We ran HSE06 on orthorhombic Al5P2AsSb2 [Imm2] (pressurized to 6 GPa) and found that its longest Sb bond length in the first coordination shell is 2.556 Å and its volume strain ε_V is -6.942 %. When cubic Ti-Cu-Al compound TiCu2Al [Fm-3m] is calculated with r²SCAN, the density of electronic states g(E) within roughly 0.2 eV on either side of the Fermi level is 0.385 states/eV per atom and the mean carrier speed at the Fermi energy is 5.496 10⁵ m/s. Experimentally, unstrained Ge3N4 (Fd-3m) has a refractive index of 2.4 (Brillouin scattering combined with laser ultrasonics). We ran r²SCAN on γ-Ge3N4 ((110)-plane biaxial strain: -0.8%) and found that its optical absorption threshold at 10 per micron is 4.367 eV, its R(589 nm) is 19.08 %, its real part of the complex refractive index at 589 nm is 2.551, its extinction coefficient at 589 nm is 0.000, its real part of the complex refractive index at 193 nm is 3.112 and its extinction coefficient at 193 nm is 0.937. When tetragonal MnCoCu2Te4 (manganese cobalt copper telluride) [P-42m] is calculated with BEEF-vdW, the net spin moment is 0.00 μB per atom. We ran AFQMC on triclinic AsSI [P-1] and found that its atomisation energy per atom is 2.637 eV/atom. When AlSCl [R3m] (+0.8% uniaxial strain along [11-20]) is calculated with HSE06+D3, the average Poisson strain is -0.175 %. We ran MACE-MPA-0 (machine-learned potential) on rhombohedral KYbO2 (potassium ytterbium oxide) [R-3m] and found that its atomic volume is 16.4 A^3/atom. We ran r²SCAN+rVV10 on trigonal NiPtO4 (nickel platinum oxide) [P-3m1] (under uniaxial strain of -2% in the [0001] direction) and found that its average electron effective mass is 1.20 mₑ. When orthorhombic BaLaNO [Pca21] is calculated with HSE06, the calculated E_g is 2.05 eV. We ran PET-MAD-S 1.6 (machine-learned potential) on tetragonal Mg2CdZn2Se5 (magnesium cadmium zinc selenide) [I-4m2] (under uniaxial strain of +2.4% in the [100] direction) and found that its atomic volume is 25.5 A^3/atom. When orthorhombic BaSnO2 (barium tin oxide) [Pmmn] is calculated with mBEEF (remark: doubtful: it includes the strain energy of another functional's geometry), the formation energy is -2.15 eV/atom. We ran GGA-PBEsol on Sr2FeMoS6 [Fm-3m] and found that its calculated E_g is 0.00 eV. We ran r²SCAN on tetragonal Mn-Fe-Pt compound Mn2Fe3Pt5 [P4/mmm] (keeping the Mn2Fe3Ni5 lattice) (remark: doubtful: it relaxed to a cell whose proportions differ from the given one's by over 8%) and found that its bulk modulus is 488 GPa. When monoclinic InGa2NAsP [Pm] (Pm-ordered, unlike-pair fraction 67%) is calculated with MACE-MPA-0 (machine-learned potential), the formation energy is -0.20 eV/atom. In the lab, unstrained MoN (P63mc) shows a volume of 10.01 Å³/atom (diffraction). When hexagonal MoN (molybdenum nitride) [P63/mmc] (under uniaxial strain of +1.6% in the [1-100] direction) is calculated with r²SCAN, the atomic volume is 10.1 A^3/atom. We ran MACE-MPA-0 (machine-learned potential) on MoIrCo5Al [Amm2] (-1.5% biaxial strain in the (100) plane) and found that its atomic volume is 11.8 A^3/atom. We ran r²SCAN on orthorhombic AlB4Sb5 [Imm2] and found that its calculated minimum vertical band gap is 0.311 eV. When orthorhombic Cr-Mn-Ni compound CrMn3Ni2 [Amm2] ((001)-plane biaxial strain: +1.6%) is calculated with PET-OMAD-S (machine-learned potential), the strain energy E_s is 5.847 meV/atom and the avg. in-plane stress (+ = tension) is 5.564 GPa. We ran BEEF-vdW on monoclinic In7P6Sb [Cm] (remark: doubtful: the gap is so narrow that the bands may be crossed or inverted) and found that its calculated minimum vertical band gap is 0.081 eV. When Be4ZnTe5 [I-4m2] is calculated with GGA-PBEsol, the extinction coefficient at 193 nm is 2.769. When monoclinic Co-Ag-Al compound Co2Ag3Al2 [C2/m] ((001)-plane biaxial strain: -2.4%) is calculated with WC, the calculated E_g is 0.00 eV. We ran SevenNet-0 (machine-learned potential) on orthorhombic LaScNb2Si2 (lanthanum scandium niobium silicide) [Ima2] (remark: doubtful: it relaxed to a cell whose proportions differ from the given one's by over 8%) and found that its atomic volume is 20.9 A^3/atom. When Pd4Mg3Al [P4/mmm] (P4/mmm order with 33% unlike pairs) is calculated with HSE12s (remark: doubtful: it includes the strain energy of another functional's geometry), the energy relative to the Im-3m ordering is -7.624 meV/atom. When monoclinic NiSb2Se6 [C2/m] is calculated with rVV10, the atomic volume is 25.5 A^3/atom.